Ca2V2O7 (space group P21/c) by HSE → calculated band gap 5.0 eV; vs measured: Ca2V2O7 (P-1): band gap 2.67 eV (powder, UV-visible absorption edge)
BiAuO2 (space group C2/c) by r²SCAN (remark: without LO-TO splitting) → maximum zone-center phonon frequency (no LO-TO splitting) 622 cm-1
MgCdZn2Te4 (space group I-42m) by DD-r²SCANH with spin-orbit coupling → calculated band gap 2.3 eV
MnFe2Ge3 (space group Cmmm), isolated Sn solute atom by r²SCAN → dilute heat of solution of Sn 0.36 eV, Sn solution enthalpy at saturation 0.36 eV, lattice volume change per dissolved tin atom 7.2 Å3
Ag2MgSiSe4 (space group Pc), carriers: holes by HSE06 with spin-orbit coupling where it matters, at 300 K → hole density-of-states effective mass (HSE06) 1.74 m₀
Ti2SnO6 (space group P42/mnm) by HSE → calculated direct band gap 3.28 eV
CaLa2SnO6 (01-12) (space group R-3) by r²SCAN → surface energy 1.2 J/m2
SmIO5 (space group C2/c) by r²SCAN+rVV10 → ΔHf -1.6 eV per atom